{"compound": "rhombohedral In3Al4As4Bi3", "space_group": "No. 160", "system": "at p = 4 GPa", "method": "r²SCAN", "volume per atom [Å3/atom]": 27.2}
{"compound": "LiGeNO", "space_group": "Pmmn", "system": "on the lattice of LiSnNO", "method": "HSE06", "theoretical minimum direct band gap [eV]": 1.863}
{"compound": "orthorhombic SrCaPt2Al6", "space_group": "No. 38", "method": "PBEsol", "volume per atom [Å3/atom]": 19.9}
{"compound": "Li2S", "space_group": "P63/mmc", "method": "PBEsol+D3", "Hill shear modulus [GPa]": 24.74, "VRH-averaged elastic modulus E [GPa]": 61.90, "ΔE (vs. Fm-3m phase) [meV/atom]": 194.5, "Voigt-Reuss-Hill Poisson ratio ν_VRH": 0.251, "longitudinal sound speed in the polycrystalline material [km s⁻¹]": 6.646}
{"compound": "tetragonal BaRu2SiP", "space_group": "No. 107", "method": "PET-OMAD-S (machine-learned potential)", "lowest zone-centre optic mode frequency (negative when imaginary) [cm^-1]": 95.95}
{"compound": "laitakarite (Bi4Se3)", "system": "under uniaxial strain of -1.2% in the [11-20] direction", "method": "PET-MAD-S 1.6+D3(BJ) (machine-learned potential)", "volume per atom [Å3/atom]": 30.9, "experimental value": "unstrained Bi4Se3 (R-3m): volume = 30.08 Å³/atom (diffraction)"}
{"compound": "C2H7N3S2", "space_group": "P-1", "method": "PBEsol+D3", "theoretical energy gap [eV]": 1.43}
{"compound": "Ga5P2AsSb2", "space_group": "I-4m2", "method": "r²SCAN", "mass density [g cm⁻³]": 5.051, "average distance from each atom to its closest neighbor [angstrom]": 2.476, "unit-cell parameter a [angstrom]": 4.081, "c [angstrom]": 28.78, "average of the 4 shortest interatomic distances from the Ga site [angstrom]": 2.500}
{"compound": "ZrAgZn", "space_group": "P-62m", "system": "+3.6% shear strain between [0001] and [1-100]", "method": "HSE06", "density of electronic states g(E) within roughly 0.2 eV on either side of the Fermi level [states/eV per atom]": 0.605, "energy difference ΔE with respect to the unstrained lattice [meV/atom]": 3.965, "σ_shear [GPa]": 1.867}
{"compound": "hexagonal SrInAs", "space_group": "No. 187", "method": "TM", "theoretical energy gap [eV]": 0.00}
{"compound": "monoclinic MoSSe", "space_group": "No. 6", "method": "rev-vdW-DF2", "volume per atom [Å3/atom]": 19.3}
{"compound": "tetragonal PuIn3", "space_group": "No. 123", "method": "LDA", "remark": "not the ground state", "net magnetization [Bohr magnetons per atom]": 0.00}
{"compound": "ε-Ti2N", "space_group": "P42/mnm", "system": "-3% uniaxial strain along [001]", "method": "vdW-DF-cx", "density of electronic states g(E) within roughly 0.2 eV on either side of the Fermi level [states/eV per atom]": 0.475}
{"compound": "monoclinic C7H5P", "space_group": "No. 7", "system": "under uniaxial strain of +1% in the [010] direction", "method": "r²SCAN+D3(BJ)", "me* [m0]": 2.11}
{"compound": "monoclinic LiNb13O33", "space_group": "No. 12", "system": "strained +2.25% in shear between [100] and [010]", "method": "HISS", "remark": "doubtful: the cells may differ in a second way, such as a distortion that only some of them made, so their differences needn't come from the stated change", "theoretical minimum direct band gap [eV]": 4.468, "orientationally averaged effective hole mass (harmonic average) [m0]": 6.750}
{"compound": "tetragonal In4N2AsSb", "space_group": "No. 115", "system": "under uniaxial strain of +1% in the [100] direction", "method": "optB88-vdW", "density of electronic states g(E) within roughly 0.2 eV on either side of the Fermi level [states/eV per atom]": 0.250}